Computed values

At the DFT (PBEsol) level, SrCaAg in I4mm shows a bulk modulus of 25 GPa.
At the EAM (force field) level, Ta$_2$Ti$_5$WMo$_4$ in I4/mmm, no. 139 shows a bulk modulus of 188 GPa.
Experiment gives Sb2Se3 (Pnma) a bulk modulus of 30 GPa (powder, pressure-volume equation of state). At the rev-vdW-DF2 level, Sb$_2$Se$_3$ in C2/m, no. 12 shows a bulk modulus of 39 GPa.
At the DFT (PBEsol) level, Y6Mg3ZnGa2 in Cm shows a bulk modulus of 56 GPa.